DFT results

With rSCAN, we obtain for CsCl-type TlBr (space group Pm-3m) a V/N of 32 Å³/atom. In the lab, it shows a volume of 31.52 Å³/atom (diffraction).
With rVV10, we obtain for PbMgSe2 (space group P-6m2, hexagonal) a V/N of 34 Å³/atom.
With PET-OMAD-S (machine-learned potential), we obtain for ZrTiNbN3 (space group Imm2, orthorhombic) (-1.5% uniaxial strain along [100]) a V/N of 10 Å³/atom.
Calculations on CsNaS (space group P4/nmm, tetragonal) with DFT-PBE yield a V/N of 31 Å³/atom. In experiments on it, the volume is 30.43 Å³/atom (diffraction).
With PBE+U, we obtain for Rb2LiVO4 (space group Cmc21) a V/N of 18 Å³/atom. As measured, it has a volume of 17.05 Å³/atom (diffraction).
Calculations on Ta5WN3 (space group Cm) (-3% biaxial strain in the (100) plane) with DFT-PBE yield a V/N of 13 Å³/atom.
With DFT-PBEsol, we obtain for In3Ga4Sb2As5 (space group R3m) a V/N of 27 Å³/atom.
Calculations on delta-AuSn (space group P63/mmc) (+2% uniaxial strain along [11-20]) with DFT-PBEsol yield a V/N of 23 Å³/atom. As measured, unstrained AuSn (P63/mmc) has a volume of 22.35 Å³/atom (diffraction).
Calculations on Ge2As2Te5 (space group P-3m1, trigonal) (+2.4% biaxial strain in the (0001) plane) with rVV10 yield a V/N of 30 Å³/atom.
Calculations on TaMoSn2S8 (space group Pmm2, orthorhombic) (+1% biaxial strain in the (010) plane) with r2SCAN+D3(BJ) yield a V/N of 21 Å³/atom.
With SevenNet-l3i5+D3(BJ) (machine-learned potential), we obtain for cubic CsCdCl3 (space group Pm-3m) a V/N of 29 Å³/atom. Experimentally, it has a volume of 28.12 Å³/atom (diffraction).
Calculations on Al2CS (space group P3m1, trigonal) (-2.4% biaxial strain in the (11-20) plane) with DFT-PBEsol yield a V/N of 15 Å³/atom.
With DFT-r2SCAN, we obtain for ordered KCl0.75Br0.25 (space group R-3m, rhombohedral) (+2% biaxial strain in the (0001) plane) a V/N of 33 Å³/atom.
Calculations on ordered Sn0.6Ge0.4 (space group P4/mbm, tetragonal) (+0.5% uniaxial strain along [110]) with DFT (LDA) yield a V/N of 23 Å³/atom.
With MACE-MPA-0 (machine-learned potential), we obtain for BaZrNi8Sn2 (space group Cmmm, orthorhombic) a V/N of 16 Å³/atom.
Calculations on ordered Hf0.5Zr0.5TiMoN3 (space group Pm, monoclinic) (-1% biaxial strain in the (001) plane) with DFT-PBE yield a V/N of 11 Å³/atom.